| Crystal | Symmetry | System | Theory | Remark | Result | experimental value |
|---|---|---|---|---|---|---|
| tetragonal Ag2PdSc3 | P4/mmm | - | PET-OMat-S (machine-learned potential) | - | atomic volume 20 Å³ per atom | - |
| triclinic Si7Ge5P16 | P1 | - | rev-vdW-DF2 | doubtful: it includes the strain energy of another functional's geometry | formation enthalpy 0.1 eV atom⁻¹ | - |
| orthorhombic In2Ti3Sc3 | Amm2 | - | PBEsol | - | electronic density of states near the Fermi level (within about 0.2 eV) 1.486 states/eV per atom; near-E_F spin polarization -19.76 %; highest spin moment of any atom 0.417 μB | - |
| orthorhombic SnIn2ZnN4 | Pmm2 | - | r2SCAN | - | Γ-point frequency of the computational cell's topmost phonon branch 645.6 cm⁻¹ | - |
| monoclinic CdAu2SiSe3Te | Cm | - | v2-sregTM | - | hole eff. mass (directional harmonic avg.) 0.448 m_0 | - |
| monoclinic Zn2Mg2SeTe3 | Cm | - | PBEsol | - | theoretical energy band gap 1.2 eV | - |
| 2H-MoTe2 | P63/mmc | -1.5% uniaxial strain along [1-100] | rVV10 | - | E(ε) − E(0) 1.963 meV atom⁻¹; σ_uniaxial (tensile > 0) -1.592 GPa | - |
| zincblende GaN | F-43m | +2% biaxial strain in the (110) plane | GFN1-xTB (tight binding) | - | atomic volume 13 Å³ per atom | unstrained GaN (P63mc): volume 11.52 Å³/atom (diffraction) |